Computed values

crystal & symmetry & system & measured & theory & remark & result \\
\hline
Y$_{4}$Au$_{3}$Li & P4/mmm, #123 & under biaxial strain of -2.4% in the (001) plane & - & PBEsol & - & lowest optical phonon at the zone centre (negative if imaginary) 40.41 cm⁻¹ \\
Ta3AlC2 & P63/mmc & +1.5% uniaxial strain along [0001] & unstrained Ta3AlC2 (P63/mmc): volume = 13.18 Å³/atom (293 K, diffraction) & MS-PBEl & - & volume 13.3 Å³/atom \\
ordered Sc$_{0.5}$Al$_{0.5}$N & P4mm, #99 & - & - & r2SCAN & - & lowest optical phonon at the zone centre (negative if imaginary) 126.3 cm⁻¹ \\
SrIr$_{2}$In$_{2}$ & I4/mmm, #139 & - & - & r2SCAN & - & volume 22.5 Å³/atom \\
CaZn$_{2}$Si & R-3m, #166 & - & - & optB88-vdW & - & density of states within about 0.2 eV of the Fermi level 0.446 states/eV per atom; mean Fermi velocity 6.407 10⁵ m/s \\
YGaAl$_{2}$ & P4/mmm, #123 & - & - & HSE06 & - & bulk modulus 76 GPa \\
Ba$_{2}$Sr$_{2}$Ti$_{2}$Te$_{7}$Se & P1, #1 & - & - & PET-OMat-S (machine-learned potential) & - & volume 36.9 Å³/atom \\
Zr2B & R3m & - & - & optB88-vdW & - & volume 16.9 Å³/atom \\
LaCu2P2 & I4/mmm & - & - & HSEsol & - & lowest optical phonon at the zone centre (negative if imaginary) 91.01 cm⁻¹ \\
Ti$_{3}$MoWAl & I4/mmm, #139 & - & - & EAM (force field) & doubtful: it relaxed to a cell whose proportions differ from the given one's by over 8%; without LO-TO splitting & highest zone-center phonon 286 cm-1 \\
Al2In3P4Sb & R3m & - & - & r2SCAN & without LO-TO splitting & highest zone-center phonon 433 cm-1 \\
Pd & Fm-3m & +1.5% biaxial strain in the (111) plane & - & LDA & - & resistivity times mean free path, ρλ (in the basal plane) 4.494 10⁻¹⁶ Ω m²; resistivity times mean free path, ρλ (along c) 3.515 10⁻¹⁶ Ω m²; energy relative to the unstrained cell 6.143 meV/atom; mean in-plane stress, positive in tension 4.700 GPa \\